Calculated properties

La5Al3Ti3O18 (space group P-1) by HSE06 (on a learned potential's structures, which DFT didn't relax again where its forces were small, with any size correction from that potential's own relaxations, and in HSE06's lattice) => HSE06 migration barrier of interstitial Cu along the lowest-energy path 0.3 eV
rubidium lanthanum indium telluride (RbLa4InTe4) (space group P2/m, no. 10) by GGA-PBEsol => ΔEf -1.27 eV/atom
sodium gallium aluminum selenide (Na2GaAlSe4) (space group I-42m, no. 121), (100) surface by r²SCAN => surface formation energy 0.20 J m⁻²
CaLuTiO4F (space group Pnma, no. 62) by HSE => magnetic moment per atom 0.00 μ_B/atom
thallium hafnium nitride (Tl2Hf4N3) (space group R-3m, no. 166), (0001) surface by r²SCAN (remark: on (0001), next to Tl) => r2SCAN activation energy for H2 dissociation from the gas phase 1.12 eV, H2 dissociation TS energy (r2SCAN) 1.12 eV, H2 dissociated-state energy with the fragments next to each other (r2SCAN meta-GGA) 0.60 eV
calcium copper fluoride (CaCuF4) (space group I4/mcm, no. 140) by r2SCAN+U => ΔEf -3.09 eV/atom
La2MgSiO6 (space group R-3, no. 148) by a hybrid's calculation of manganese's light (HSE06 ΔSCF on r2SCAN+U's structure, scaled to measurement) => Eem(Mn²⁺) 1.53 eV
Sc6Ti6ON10 (space group C2/m, no. 12) by r²SCAN => magnetic moment per atom 0.00 μ_B/atom
chalcopyrite ZnSiSb2 by r²SCAN => magnetic moment per atom 0.00 μ_B/atom
BCN (space group Pm, no. 6) by HSE => computed band gap 1.01 eV
Ca3CdSe3S (space group Pm-3m, no. 221) by r²SCAN => ΔEf -1.92 eV/atom
KCa2La5Eu4 intermetallic (space group P-3m1, no. 164) by r2SCAN+rVV10 => ΔEf 0.04 eV/atom
La8Mo7O24 (space group P-1) by r2SCAN+U => ΔEf -2.97 eV/atom
cesium copper zirconium sulfide (CsCuZrS3) (space group Cmcm, no. 63), (011) surface by r²SCAN => surface formation energy 0.44 J m⁻²
Ca3WO6 (space group R3), (11-20) surface, against: GaN by G0W0 from r2SCAN, with the vacuum from r2SCAN (remark: about 0.4 eV less on a face of like energy) => G0W0 ionization potential 7.83 eV, electron affinity χ at the G_0W_0 level 2.17 eV
V2O5·3H2O (space group P1, no. 1), (001) surface by HSE06, as a correction to r2SCAN+rVV10 => ionization potential from the HSE06 hybrid functional 9.66 eV
TiNiCuSn intermetallic (space group F-43m, no. 216) by r²SCAN => atomic volume 14.4 Å3/atom
potassium dysprosium selenide (KDySe2) (space group R-3m, no. 166) by r2SCAN+rVV10 => atomic volume 28.4 Å3/atom
rocksalt chromium nitride (space group Fm-3m, no. 225) by r²SCAN => computed minimum direct energy gap 0.64 eV
thorium chromium silicide (ThCr2Si2) (space group I4/mmm, no. 139) by r²SCAN => shear elastic modulus 78 GPa, Young's modulus E 191 GPa
magnesium mercury telluride (MgHgTe2) (space group P-4m2, no. 115) by r2SCAN+rVV10 => bulk modulus B0 41 GPa
nickel arsenide (Ni9As8) (space group Fm-3m, no. 225), (110) surface, non-spin-polarized by r2SCAN+rVV10 => work function Φ 4.71 eV
aluminum iridium oxide (AlIrO3) (space group P6_3/mmc, no. 194) by r²SCAN => bulk modulus B0 257 GPa
TaPtGa intermetallic (space group F-43m, no. 216) by HSE => computed minimum direct energy gap 1.65 eV, computed fundamental gap including spin–orbit effects 1.48 eV